r2SCAN gives Mg7Si2Bi2 (space group R-3m) a net magnetization of 0.00 μ_B/atom.
time-dependent r2SCAN predicts that hexagonal IrMn₃ (space group P6₃/mmc, No. 194) has a main EELS peak energy (TDDFT) of 25.3 eV.
PBEsol with ACBN0's U's predicts that cubic VTl₃Se₄ (space group I4̄3m, No. 217) has a calculated ACBN0 band gap of 1.74 eV.
r2SCAN predicts that orthorhombic Al₂NiY(010) surface (space group Cmcm, No. 63) (no spin) has a surface energy γ of 1.44 J m⁻².
HSE06 gives orthorhombic BiSnCs (space group Pnma, No. 62) a calculated band gap of 1.57 eV.
r2SCAN+rVV10 gives LiCaPdAgSb2 (space group R3m) a ΔEf of -0.56 eV/atom.
r2SCAN gives cubic Pt₄TiHf₃ (space group Im3̄m, No. 229) a ΔEf of -0.96 eV/atom.
HSE06 gives monoclinic In₂SbSe₂ (space group C2/m, No. 12) a calculated band gap of 1.06 eV.
r2SCAN gives hexagonal ZnO (space group P6₃mc, No. 186) a phononic thermal conductivity κph parallel to the crystallographic a axis at room temperature from the BTE at the r2SCAN level of 37.39 W/(m K), a r2SCAN lattice thermal conductivity κL in the b direction at room temperature from the phonon Boltzmann equation of 37.39 W/(m K), a c-axis lattice thermal conductivity at room temperature from the Boltzmann transport equation with r2SCAN of 36.90 W/(m K), a thermal-conductivity-weighted median phonon mean free path at room temperature from r2SCAN BTE calculations of 98.3 nm, a directionally averaged lattice thermal conductivity κl at room temperature for a monoisotopic composition (Peierls–Boltzmann equation, r2SCAN) of 41.03 W/(m K) and a 4ph scattering rate Γ_4ph normalised by the total rate for heat-carrying modes at room temperature (BTE with r2SCAN force constants) of 13.0 %. Experiment gives ZnO (wurtzite, P63mc) a thermal conductivity of 60 W/(m K) (in the basal plane) and a thermal conductivity of 69 W/(m K) (along c).
r2SCAN gives tetragonal Ag₂LiSbS₄ (space group I4̄2m, No. 121) a volume per atom of 23.6 Å³ per atom.
Boltzmann equation in r2SCAN predicts that cubic SnPdTh (space group F4̄3m, No. 216) (temperature: 300) has an avg. lattice thermal conductivity (LTC) at room temperature with the r2SCAN meta-GGA of 4.82 W/(m K), a r2SCAN BTE phonon thermal conductivity κph in the direction of poorest heat conduction at room temperature of 4.82 W/(m K), a max-to-min anisotropy ratio of the phonon thermal conductivity at room temperature from r²SCAN BTE calculations of 1.00, an average relative linewidth ⟨Γ/ω⟩ at room temperature from the r2SCAN phonon Boltzmann equation of 1.20 % and a r2SCAN BTE coherent share of κ_lat at room temperature of 1.00 %.
r2SCAN predicts that cation-ordered wurtzite WZn₃N₄(010) surface has a surface energy γ of 0.98 J m⁻².
r2SCAN gives the (100) surface of Ge3SiO8 (space group P-4) (remark: perhaps lowered by a distortion) a surface energy γ of 1.34 J m⁻².
r2SCAN predicts that cubic Al₅Sc₃O₁₂(100) surface (space group Ia3̄d, No. 230) has a surface energy γ of 1.82 J m⁻².
r2SCAN predicts that the (130) surface of LaLuWB6 (space group Pbam) has a work function φ of 3.17 eV.
r2SCAN gives tetragonal Al₂CuRe(211) surface (space group P4/mmm, No. 123) a surface energy γ of 1.92 J m⁻².
r2SCAN+rVV10 predicts that trigonal Ga₂Ir₂RuHf (space group P3̄m1, No. 164) has a volume per atom of 14.7 Å³ per atom.
r2SCAN+rVV10 predicts that rhombohedral Bi₃PTe₂Br₂(0001) surface (space group R3m, No. 160) has a surface energy γ of 0.17 J m⁻².
r2SCAN+rVV10 gives Be9Si3N10 (space group Pm) a mass density of 3.03 g/cm^3, an E_hull (compound itself excluded from the hull) of 35 meV atom⁻¹ and a cohesive energy (E_coh) of 5.75 eV/atom.
r2SCAN+rVV10 gives BiZnAlSe4 (space group P4/nnc) a calculated band gap of 0.87 eV.
r2SCAN+rVV10 predicts that orthorhombic Ga₂Te₅ (space group Pnnm, No. 58) has a mass density of 5.60 g/cm^3, an E_hull (compound itself excluded from the hull) of 9 meV atom⁻¹ and a cohesive energy (E_coh) of 2.93 eV/atom. Measurements on Ga2Te5 (tetragonal, I4/m) find a density of 5.85 g/cm³ (single crystal, directly measured density).
r2SCAN predicts that monoclinic Al₂Ni₂O₇(401) surface (space group C2/m, No. 12) (no spin) has a surface energy γ of 0.88 J m⁻².
an index that was given by hand predicts that tetragonal VNbO₄ (space group I4₁md, No. 109) (gap: HSE06, wavelength: 193, period: 100, width: 30, height: 150) (remark: with an index that was given by hand) has a wire-grid polarizer extinction ratio at 193 nm of 59.5 dB, a wire-grid transmittance T at λ = 193 nm of 28 %, a Re(ñ) of the film at 193 nm of 2.21 and an extinction coefficient k of the film at 193 nm of 1.18.
r2SCAN+U predicts that monoclinic V₂O₃ has a maximum atomic magnetic moment μ_max of 1.46 μB, a saturation magnetic polarisation Js of 0.00 T and an energy of the lowest non-ferromagnetic order relative to the ferromagnetic state of -28 meV per magnetic atom. Experimentally, V2O3 (C2/c) has an ordered moment of 1.2 μB (monoclinic, for V, low-temperature insulating phase).
r2SCAN gives orthorhombic PtLaGe₂ (space group Immm, No. 71) a ΔEf of -0.99 eV/atom.
r2SCAN+rVV10 predicts that rhombohedral CdMgCl₄ (space group R3̄m, No. 166) (temperature: 300) has a c-axis lattice thermal conductivity at room temperature from the Boltzmann transport equation with r2SCAN of 0.63 W/(m K).
HSE06 gives tetragonal NiNa₂Si₁₁ (space group P4₂/mmc, No. 131) (no spin) a mass density of 2.60 g/cm^3.
r2SCAN gives BaNiH3 (space group Pm-3m) a net magnetization of 0.00 μ_B/atom.
r2SCANh predicts that rhombohedral Mn₂NiCdO₆ (space group R3, No. 146) has a calculated band gap of 3.16 eV.
r2SCAN+D4 gives Li4Cd2P2Se (space group P-3m1) a net magnetization of 0.00 μ_B/atom.
r2SCAN gives tetragonal Pt₄PdS₅ (space group P4₂/m, No. 84) a bulk elastic modulus of 136 GPa.
r2SCAN+rVV10 gives rhombohedral Bi2Te3 (space group R-3m) a volume per atom of 35.1 Å³ per atom. When Bi2Te3 (R-3m) is measured, the volume is 33.95 Å³/atom (diffraction).